First-principles data

[SG4] β-NbPt3, under 15 GPa pressure: theoretical band gap = 0.0 eV
[GGA-PBEsol] KLiSn4Cl10 (I422), under 3 GPa pressure: direction-averaged hole mass mh (harmonic mean) = 0.927 mₑ
[HSE] NiCo2Pd (P3m1): density of states within about 0.2 eV of the Fermi energy = 0.486 states/eV per atom, spin polarization ratio near the Fermi energy = -54.50 %, highest spin moment of any atom = 2.050 μ_B
[PET-OMat-S (machine-learned potential)] Mg3Cd3S4Se2 (P3m1), +3% biaxial strain in the (0001) plane: mean atomic volume = 27 Å³ per atom
[GGA-PBEsol] Zr3MoCo2Cu2 (P4mm), constrained to the Ti3MoCo2Cu2 lattice: bulk modulus K = 281 GPa
[WC] Li3Tl (Fm-3m): elastic stiffness constant C44 = 30.67 GPa, VRH Poisson's ratio = 0.247
[HSE06+D3] beta-lead(II) oxide (Pbcm), -1.6% strain applied along the [001] axis: mean atomic volume = 20 Å³ per atom [experiment: unstrained PbO (Pbcm): volume 19.22 Å³/atom (diffraction)]
[HISS] Ba2Cu4Sn3Bi (P-4m2), biaxial ε∥ = +2%, (100) plane (remark: doubtful): density of states within about 0.2 eV of the Fermi energy = 0.437 states/eV per atom
[TM] Cu4Al2InBS8 (C2): CBM effective mass = 0.23 mₑ
[WC] Pb2ZnOsO6 (I4/m): density of states within about 0.2 eV of the Fermi energy = 0.491 states/eV per atom, spin polarization ratio near the Fermi energy = 36.00 %, highest spin moment of any atom = 0.854 μ_B
[HSE] Li2HfSSe2 (C2/m): theoretical direct band gap = 1.637 eV, median of the optical transition energies = 5.911 eV
[r²SCAN] MnCo7 (Fm-3m), under 6 GPa pressure (remark: doubtful): mean atomic volume = 11 Å³ per atom
[AM05] SrCuSe2 (Cmcm), biaxial ε∥ = -1.2%, (001) plane: density of states within about 0.2 eV of the Fermi energy = 0.141 states/eV per atom
[r²SCAN] Cs4Rb4ZnHgBi4 (C2/m), under 1 GPa pressure (remark: doubtful): direction-averaged hole mass mh (harmonic mean) = 1.131 mₑ
[r²SCAN] Zr2PbP (P63/mmc): unit cell dimension a = 3.716 Å, c-axis lattice parameter = 14.62 Å, ρ_calc = 7.992 g/cc, mean NN distance = 2.701 Å, d_min(Pb–first shell) = 3.108 Å, longest Pb–neighbour distance in the first coordination sphere = 3.108 Å
[r²SCAN] magnesium sulfide (P63mc), initial symmetry P63mc: theoretical direct band gap = 4.144 eV
[r2SCANh] germanium diselenide (I-42d), under 4 GPa pressure: theoretical band gap = 2.0 eV [experiment: GeSe2 (P21/c) at ambient pressure: band gap 2.74 eV (at an unstated temperature)]
[r2SCAN+D3(BJ)] C4N5S3 (P-1), +2% strain applied along the [010] axis: longest S–neighbour distance in the first coordination sphere = 1.726 Å
[GGA-PBEsol] Ti2MnFe (P4/mmm), P4/mmm site ordering, fraction of unlike pairs = 33%: magnetization M = 0.1 μB per atom
[Stillinger-Weber (force field)] ordered Cd0.4Hg0.6Te (I-4m2): modulus of rigidity (Hill average) = 16.51 GPa, polycrystalline Young's modulus (Hill) = 43.85 GPa, elastic stiffness constant C11 = 66.61 GPa, elastic stiffness constant C12 = 26.68 GPa, elastic stiffness constant C13 = 34.04 GPa, elastic stiffness constant C33 = 59.11 GPa
[MACE-MPA-0 (machine-learned potential)] WRu2Ni (P4/mmm): mean atomic volume = 14 Å³ per atom
[DFT-LDA] Ag2Li2TiS4 (I-42m): direction-averaged hole mass mh (harmonic mean) = 0.986 mₑ
[r²SCAN] Y6WS12 (R-3), -0.8% biaxial strain in the (0001) plane: mean atomic volume = 23 Å³ per atom
[DFT-LDA] Ag2CdBr2I2 (P1): direction-averaged hole mass mh (harmonic mean) = 0.463 mₑ